First-principles data

Formula	Symmetry	System	Functional	Remark	net magnetic moment μ [Bohr magnetons per atom]	expt.
W-Fe-Co compound WFeCo₆	No. 139	at the lattice parameters of WFeIr₆	DFT-PBEsol	-	0.62	-
Ir7Co	Fm-3m	-	DFT-PBEsol	-	0.13	-
Tb-Co-Au compound TbCo₄Au	No. 216	-	DFT-PBEsol	-	1.91	-
titanium vanadium oxide TiVO₄	No. 26	+1.5% equibiaxial strain in (001), other strain components zero	MS2	-	0.17	-
V-Ni compound VNi	No. 221	-	DFT (r2SCAN)	-	1.21	-
Re-Fe-Co compound Re₃FeCo₄	No. 139	-	DFT (LDA)	doubtful	0.29	-
ordered MnSi₀.₅Ge₀.₅	No. 4	biaxially strained by +0.8% in the (001) plane	DFT-PBEsol	-	0.50	unstrained MnSi0.5Ge0.5 (alloy, B20 cubic chiral, P213): saturation moment per atom 0.5 μB (high-field magnetization)
MnCO3	P2/c	spins up-up-down	DFT (r2SCAN)	-	0.33	-
copper vanadium oxide CuV₂O₆	No. 2	[001] axis strained by +2%, remaining dimensions unchanged	DFT (r2SCAN)	-	0.11	-
manganese ruthenium bromide MnRuBr₆	No. 12	biaxially strained by -1.6% in the (010) plane	hybrid DFT (HSE06)	-	0.87	-
strontium iron tantalum oxide Sr₂FeTaO₆	No. 123	biaxially strained by +1% in the (001) plane	rev-vdW-DF2+U	-	0.50	-
AmBrO	-	2D form	TM	-	2.00	-